GW (G0W0 from PBE) gives ordered BeHgS₀.₅Te₁.₅ [Pmm2, no. 25] a calculated lowest direct band-gap energy E_dir of 0.653 eV.

GGA-PBEsol gives half-Heusler ZrPtPb (at the lattice parameters of ZrPtSn) a calculated lowest direct band-gap energy E_dir of 1.588 eV.

GGA-PBEsol gives monoclinic HfMo₂O₈ [C2/c, no. 15] ((001) biaxial strain, ε = +2%) a calculated lowest direct band-gap energy E_dir of 2.981 eV.

r²SCANh predicts that SnSe₂O₆ [P2₁/c, no. 14] ((100) biaxial strain, ε = -2.4%) has a calculated lowest direct band-gap energy E_dir of 5.192 eV.

GGA-PBEsol gives BAl₂PAs₂ [I4̄m2, no. 119] a calculated lowest direct band-gap energy E_dir of 0.953 eV.

HISS+SOC gives ordered In₀.₆Al₀.₄As₀.₈Sb₀.₂ [Imm2, no. 44] a calculated lowest direct band-gap energy E_dir of 1.206 eV and a hole conductivity effective mass (directional harmonic mean) of 0.162 m₀.

HSEsol gives ZnHfO₃ [R3̄, no. 148] a calculated lowest direct band-gap energy E_dir of 5.902 eV.

GGA-PBEsol gives HfSnO₄ [Pmmm, no. 47] a calculated lowest direct band-gap energy E_dir of 1.975 eV.

GGA-PBEsol predicts that Na₂Li₂SnO₄ [C2/m, no. 12] ([100] axis strained uniaxially by -1.5%) has a calculated lowest direct band-gap energy E_dir of 2.235 eV.

B3PW91 gives CuGaS₂ [P4̄m2, no. 115] (at the lattice parameters of CuGaSe₂) a calculated lowest direct band-gap energy E_dir of 1.393 eV. As measured, unstrained CuGaS2 (chalcopyrite, I-42d) has a band gap of 2.4 eV (direct).

evGW0@r²SCAN gives NaIrSe₂ [R3m, no. 160] (at the lattice parameters of NaIrS₂) a calculated lowest direct band-gap energy E_dir of 1.474 eV.

PBEsol+U predicts that Zn2Cd3Te5 [I-4m2] has a calculated lowest direct band-gap energy E_dir of 0.700 eV. When Zn0.40Cd0.60Te (alloy, F-43m) is measured, the band gap is 1.84 eV (film, 4.5 K, exciton photoluminescence plus binding energy).

HSE predicts that BaHfBi2O8 [C2/m] has a calculated lowest direct band-gap energy E_dir of 1.995 eV.

HSE predicts that Al₂O₃ [Cmc2₁, no. 36] ((001) biaxial strain, ε = +3%) has a calculated lowest direct band-gap energy E_dir of 5.741 eV. In the lab, unstrained Al2O3 (sapphire, R-3c) shows a band gap of 9.0 eV (300 K).

HSE gives LaPtSb [F4̄3m, no. 216] a calculated lowest direct band-gap energy E_dir of 1.111 eV.

GGA-PBEsol predicts that SrLa₂HfO₆ [R3̄, no. 148] has a calculated lowest direct band-gap energy E_dir of 4.274 eV.

DSH predicts that O1-NiO₂ [P3̄m1, no. 164] (+3.6% shear, axes [11̄00] and [0001]) has a calculated lowest direct band-gap energy E_dir of 3.455 eV.

DSH+SOC predicts that NaAuBaSe₂ [P2/c, no. 13] has a calculated lowest direct band-gap energy E_dir of 3.782 eV.

GW (G0W0 from HSE06) gives Be₄SeO₇ [F4̄3m, no. 216] (at the lattice parameters of Be₄TeO₇) a calculated lowest direct band-gap energy E_dir of 2.712 eV.

r²SCAN gives Zn2HfO4 [Cmmm] a calculated lowest direct band-gap energy E_dir of 2.939 eV.

HSE predicts that Ba5SrTe2Se4 [C2/m] has a calculated lowest direct band-gap energy E_dir of 2.570 eV.

vdW-DF2 predicts that LiCuSc₂Se₄ [I4̄2m, no. 121] has a calculated lowest direct band-gap energy E_dir of 1.540 eV.

HSE predicts that Cd₂Be₃S₃Se₂ [Imm2, no. 44] has a calculated lowest direct band-gap energy E_dir of 2.765 eV.

PBEsol+D3 gives BeO [P4₂/mnm, no. 136] a calculated lowest direct band-gap energy E_dir of 7.160 eV. Experiment gives BeO (P63mc) a band gap of 10.6 eV.

GGA-PBEsol predicts that Rb₂CaMgF₆ [Fm3̄m, no. 225] (at p = 4.5 GPa) has a calculated lowest direct band-gap energy E_dir of 7.309 eV.

evGW@r²SCAN predicts that ordered Zn₁.₅Cd₀.₅OS [C2, no. 5] has a calculated lowest direct band-gap energy E_dir of 2.626 eV.

HSE gives ordered Al₀.₅Ga₀.₅Sb₀.₂₅As₀.₇₅ [Pmm2, no. 25] a calculated lowest direct band-gap energy E_dir of 1.333 eV.

DD-r²SCANH predicts that Cs2RbRhCl6 [Fm-3m] (+1.5% shear strain between [110] and [001]) has a calculated lowest direct band-gap energy E_dir of 5.499 eV.

HSE predicts that ordered Mg₀.₂Zn₀.₈Se₀.₈Te₀.₂ [Imm2, no. 44] (at the lattice parameters of CdZn₄Se₄Te) has a calculated lowest direct band-gap energy E_dir of 2.093 eV.

HSE gives AgTaO₃ [C2/m, no. 12] ((010) biaxial strain, ε = +1.6%) a calculated lowest direct band-gap energy E_dir of 3.216 eV.

DFT-LDA gives Cu₂S [Pn3̄m, no. 224] a calculated lowest direct band-gap energy E_dir of 1.374 eV. As measured, Cu2S (γ (chalcocite), P21/c) has a smallest direct gap of 1.7 eV (film, 300 K, transmission and reflection).

HSE gives BaZnBiH [P3m1, no. 156] a calculated lowest direct band-gap energy E_dir of 0.953 eV.